Computed values

Si22C22O33H66 model of organosilicate glass (SiCOH) with a methyl-to-silicon ratio of 1, reaction Si-O + NH3 → Si-NH2 + H-O of one molecule with one Si-O bond, a single typical 1.62 Å bond between the attacked Si (bound to 3 O, 1 C) and the leaving O (bound to 2 Si, bond angle 150°)
functional: transition-state theory on r²SCAN+rVV10
remark: not checked against measurements; the glass is a bond-switching model; no tunnelling or back reaction
log10 prefactor (s⁻¹, incl. ZPE term, 25 °C): 12.2
log₁₀ k (k in s⁻¹, from the reactant complex, 400 °C): -0.9
log₁₀ k_eff (effective rate per bond in s⁻¹, equilibrium with 1 bar gas, 400 °C): -6.1
log10 prefactor (s⁻¹, incl. ZPE term, 400 °C): 11.7
log₁₀ k (k in s⁻¹, from the reactant complex, 900 °C): 4.3
log₁₀ k_eff (effective rate per bond in s⁻¹, equilibrium with 1 bar gas, 900 °C): -1.1

isolated neutral Mn–Br diatomic system, lowest-energy state found, with respect to the isolated atoms
functional: scalar-relativistic r²SCAN
remark: not checked against measurements
V(r = 1.2 Å): 45.06 eV
V(r = 1.3 Å): 28.15 eV
V(r = 1.4 Å): 17.16 eV
V(r = 1.5 Å): 9.914 eV
V(r = 1.6 Å): 5.114 eV
V(r = 1.8 Å): -0.076 eV

orthorhombic SrIr2B2 (Fddd), lattice constants ordered as a < b < c
functional: r2SCAN
cell parameter a: 6.072 Å
b-axis lattice constant: 9.416 Å
lattice parameter c: 10.695 Å
observed: a = 6.027, b = 9.404, c = 10.723 Å (diffraction, on the paper's own axes)

the reaction Ru(EtCp)(dmpd)* + O* → Ru(CH3C(CH)CHC(CH2)CH3)(EtCp)* + OH* on Ru(0001) precovered with 5.0 O per nm², 1.59 nm² cell, dmpd: 2,4-dimethylpentadienyl
functional: rev-vdW-DF2
C–H distance in the transition state, breaking bond: 1.53 Å
length of the forming H-O bond in the transition state: 1.27 Å
abs(ν_imag) at the TS, rigid slab: 1346 cm^-1
net atomic Bader charges summed over the adsorbate in the transition state: -0.45 e
change in forward activation energy on including zero-point energy: -0.17 eV

melt-quenched amorphous InGaZnO4 (quench rate 3 K/ps), O atom (bonded to 3 In and 1 Ga at 1.94 to 2.24 Å), quenched, defect-free, sample ID 4
functional: HSE06 on r²SCAN geometries
remark: such values missed their lab check; a learned potential made the glass
¹⁷O quadrupole coupling C_Q (eQV_zz/h): 1.39 MHz

thermal ABC-type ALD of TaSi2 (A = Ta(CH3)3Cl2, B = SiH4, C = H2) on Si-terminated TaSi2(10-12), doses: 10 Pa for 2 s then 100 Pa for 10 s then 100 Pa for 10 s, with 5 s purges
functional: a mean-field microkinetic model on rev-vdW-DF2 (worse than guessing on published processes)
remark: this model missed its lab check; the model has no sink for the precursor's carbon, so any that stays limits growth; saturation is unsure, as dense layers rebuild the surface; no growth of TaSi2, with solid SiC favoured; that may be false, as this functional puts deposition too far uphill; a gap in growth may be false, as a full layer can jam in the model
net Si growth per cycle at 200 °C: 0.013 atoms/nm²
net Ta growth per cycle at 200 °C: 0.0064 atoms/nm²

gas-phase reaction RuCpEt(CO)2 + NH3 → RuCp(NH2)(CO)2 + C2H6
functional: ωB97M(2)//PBE0-D3(BJ)
remark: not checked against measurements
enthalpy of reaction at 298 K: 28.6 kJ mol⁻¹

isolated neutral O–Y diatomic system, lowest-energy state found, with respect to the isolated atoms
functional: scalar-relativistic r²SCAN
remark: not checked against measurements
V(r = 0.45 Å): 883.0 eV
V(r = 0.5 Å): 657.5 eV
V(r = 0.6 Å): 380.4 eV
V(r = 0.7 Å): 220.3 eV
V(r = 0.8 Å): 125.3 eV
V(r = 0.9 Å): 70.29 eV

amorphous SiO2 structure of typical density obtained via bond-switching moves, one CO molecule
functional: r²SCAN on r²SCAN+rVV10 geometries
remark: not checked against measurements; the glass is a bond-switching model
5-cell median of the bottleneck energy on the easiest permeation path through the glass, relative to the permeant in vacuum: 0.90 eV
median Ea for diffusion (highest transition state on the easiest route through the glass vs. the most stable site, n = 5 cells): 0.97 eV

BHBr + Br⁺ + 2e⁻ channel in the electron ionization of gas-phase BHBr2
functional: PBE0-D3(BJ)//ωB97X-D3(BJ)
remark: not checked against measurements
thermochemical onset at 0 K: 16.13 eV

orthorhombic LuPd2Ge (Pnma), structure relaxed with r2SCAN, axes chosen so that a > b > c
functional: LAK + Boltzmann transport with a constant mean free path
remark: not checked against measurements
three-axis-averaged transverse orbital Δρ/ρ(0) at Bℓ = 100 T nm (ℓ the mean free path): 2.6 %
three-axis-averaged transverse orbital Δρ/ρ(0) at Bℓ = 1000 T nm (ℓ the mean free path): 67 %
orbital contribution to the longitudinal magnetoresistance at Bλ = 100 T nm, averaged over x, y and z: 1.3 %
orbital contribution to the longitudinal magnetoresistance at Bλ = 1000 T nm, averaged over x, y and z: 23 %

monoclinic zirconium oxide, nearest-neighbor Al_{Zr}–V_{O} pair, charge state -1, at the O site coordinated by 4 Zr at 2.15–2.27 Å
functional: r2SCAN
remark: such values missed their lab check
initial-state O 1s BE shift vs. pristine bulk (one atom, 1.9 Å from defect center): -0.41 eV
initial-state O 1s BE shift vs. pristine bulk (one atom, 2.0 Å from defect center): -0.40 eV
O 1s binding-energy shift from the defect-free crystal in the initial-state approximation (average of 2 atoms 2.2 Å from the defect center): -0.37 eV
oxygen 1s initial-state core-level shift (CLS) in binding energy with respect to the pristine crystal, for the one atom with the lower value among 2 inequivalent types 3.0 Å from the center of the defect: -0.37 eV
initial-state O 1s core-level shift (CLS, binding-energy scale) from pristine bulk for one atom in the shell 3.0 Å from the defect center, higher in value of the shell's 2 site classes: -0.15 eV
initial-state O 1s BE shift vs. pristine bulk (one atom, 3.1 Å from defect center): -0.20 eV

SiO2 on Si(001) under 1.5% biaxial tension, Si dangling bond (backed by three Si, a centre of the Pb family) near the interface, d_int = 0.9 Å (in Si, from interface #1)
functional: HISS
remark: one site in one model; shallow levels aren't counted
energetically favored charge state with EF at the VBM of silicon: 0.00 e
q(EF = EC), Si: -1 e

monoclinic HfO2 (P21/c), interstitial Hf, net spin 1 μB at charge +1 and 0 μB at charge 0, in a metastable form at charge 0
functional: DD-r²SCAN
generalised configuration coordinate offset ΔQ between the +1 and 0 charge states: 2.51 amu^½ Å
largest atomic displacement between the +1 and 0 charge states: 0.14 Å

the reaction MoH2Cp2(g) + 4 H2(g) → Mo(s) + 5 C2H4(g)
functional: RPBE//rev-vdW-DF2
remark: this method missed its lab check, putting depositions too far uphill
ΔE_rxn (electronic): -0.99 eV
reaction free energy ΔG(T = 200 °C, pi = 1 bar for each gas): -1.20 eV
reaction free energy ΔG(T = 300 °C, pi = 1 bar for each gas): -1.37 eV
reaction free energy ΔG(T = 400 °C, pi = 1 bar for each gas): -1.53 eV

cubic niobium metal (Im-3m), freestanding [111]-oriented nanowire, 0.49 nm in diameter,, 3 atoms per period
functional: PBEsol on rescaled r²SCAN geometries
remark: functionals differ widely on its moments
max. site magnetic moment: 0.00 μ_B